First-principles data

When YMg (Pm-3m) is measured, the volume is 27.20 Å³/atom (diffraction). When B2 YMg (Pm3̄m, No. 221) is calculated with r2SCAN, the mean atomic volume is 27.8 Å^3/atom.

When InGaP₂ (P3m1, No. 156) (under biaxial strain of -0.8% in the (0001) plane) is calculated with PBE+D3, the mean atomic volume is 23.0 Å^3/atom.

When YAgOSe (I4₁md, No. 109) is calculated with PBEsol, the mean atomic volume is 18.6 Å^3/atom.

We ran LDA on TiPtNi2Si4 (Pm) and found that its mean atomic volume is 13.3 Å^3/atom.

We ran AM05 on Ag₂FBr (Amm2, No. 38) (remark: doubtful: the cell's symmetry or starting geometry may have kept it from a lower structure) and found that its mean atomic volume is 19.6 Å^3/atom.

When SnGeTe₂ (R3̄m, No. 166) is calculated with PET-OMAD-S (machine-learned potential), the mean atomic volume is 28.2 Å^3/atom.

When HfSnSe₄ (C2/m, No. 12) is calculated with PBE+D3(BJ), the mean atomic volume is 25.2 Å^3/atom.

We ran PBE on MgCdSn₂Se₄ (Cmmm, No. 65) (under uniaxial strain of +1.6% in the [001] direction) and found that its mean atomic volume is 25.3 Å^3/atom.

When SnGeSi4N8 (Pm) (-0.5% biaxial strain in the (001) plane) is calculated with GFN1-xTB (tight binding), the mean atomic volume is 11.8 Å^3/atom.

Experimentally, unstrained NiAs2 (Pnnm) has a volume of 16.29 Å³/atom (diffraction). We ran PET-MAD-S 1.6 (machine-learned potential) on rammelsbergite (NiAs₂) (under biaxial strain of +1.6% in the (001) plane) and found that its mean atomic volume is 16.6 Å^3/atom.

We ran MACE-MPA-0 (machine-learned potential) on CoPt2Ni (Pmmm) and found that its mean atomic volume is 13.5 Å^3/atom.

We ran MACE-MPA-0 (machine-learned potential) on NaLiTi₂O₄ (C2/m, No. 12) (under biaxial strain of +2% in the (001) plane) and found that its mean atomic volume is 10.6 Å^3/atom.

When TiSiO4 (F-43m) (at 6 GPa) is calculated with r2SCAN, the mean atomic volume is 19.7 Å^3/atom.

Experimentally, unstrained PbTe (Fm-3m) has a volume of 29.18 Å³/atom (diffraction). We ran GFN1-xTB (tight binding) on rock-salt PbTe (Fm-3m) (+1.2% uniaxial strain along [001]) and found that its mean atomic volume is 30.6 Å^3/atom.

When Rb₂ClBr (P4/mmm, No. 123) is calculated with PBE, the mean atomic volume is 34.5 Å^3/atom.

When rocksalt InSe is calculated with r2SCAN, the mean atomic volume is 25.2 Å^3/atom.

When Ca2HfPbO6 (P4/mmm) is calculated with PBEsol, the mean atomic volume is 14.0 Å^3/atom.

When Hf₂N₂S (P3̄m1, No. 164) is calculated with r2SCAN, the mean atomic volume is 14.1 Å^3/atom.

We ran PBEsol on SrScSn₂Si₂ (Amm2, No. 38) and found that its mean atomic volume is 22.7 Å^3/atom.

We ran PBEsol on Ga3LuO6 (Cm) and found that its mean atomic volume is 11.6 Å^3/atom.

When PbCdSeTe (R3m, No. 160) (1.5 GPa) is calculated with LDA, the mean atomic volume is 26.1 Å^3/atom.

We ran PBEsol on NaH2OCl (Cmcm) and found that its mean atomic volume is 13.7 Å^3/atom.

We ran rev-vdW-DF2 on SbB3N4 (P-6m2) and found that its mean atomic volume is 11.3 Å^3/atom.

As measured, WP (Pnma) at ambient pressure has a volume of 14.39 Å³/atom (diffraction). When WP (Fm3̄m, No. 225) (2.5 GPa) is calculated with optB86b-vdW, the mean atomic volume is 15.0 Å^3/atom.

When KLaSn₂O₆ (P4/mmm, No. 123) (starting from the monoclinic Cm structure) is calculated with PBEsol, the mean atomic volume is 13.4 Å^3/atom.

When KLiBi₂O₆ (R3, No. 146) is calculated with SevenNet-0+D3(BJ) (machine-learned potential), the mean atomic volume is 13.9 Å^3/atom.

We ran PBE+D3(BJ) on Ga4Se3S (P-6m2) and found that its mean atomic volume is 23.6 Å^3/atom.

In experiments on ZnS (P63mc), the volume is 19.76 Å³/atom (10-layer polytype, diffraction). We ran Stillinger-Weber (force field) on 10H-ZnS and found that its mean atomic volume is 19.7 Å^3/atom.

When Pb₃Mg₂S₃Se₂ (R3m, No. 160) is calculated with PET-OMat-S (machine-learned potential), the mean atomic volume is 24.3 Å^3/atom.

We ran PBE+D3(BJ) on LiNaO (P4/nmm) (-0.8% biaxial strain in the (001) plane) and found that its mean atomic volume is 9.8 Å^3/atom.

When Ta₂Mo₂Co₁₁Ni (Amm2, No. 38) (under biaxial strain of -0.75% in the (001) plane) is calculated with EAM (force field), the mean atomic volume is 12.1 Å^3/atom.

When BaCuSnO₄ (I4mm, No. 107) (8 GPa) is calculated with PBE, the mean atomic volume is 13.3 Å^3/atom.